crystal & space group & theory & result & measured \\
\hline
barium iron fluoride BaFe$_{2}$F$_{8}$ & I422 & PBE+U & a-axis length 5.358 Å; cell parameter along the c axis 12.47 Å & - \\
dysprosium nickel germanide DyNiGe$_{2}$ & Immm & GGA-PBE & a-axis length 4.176 Å; lattice constant b 8.520 Å; cell parameter along the c axis 15.95 Å & a = 4.178, b = 8.864, c = 15.745 Å (293 K, diffraction, on the paper's own axes) \\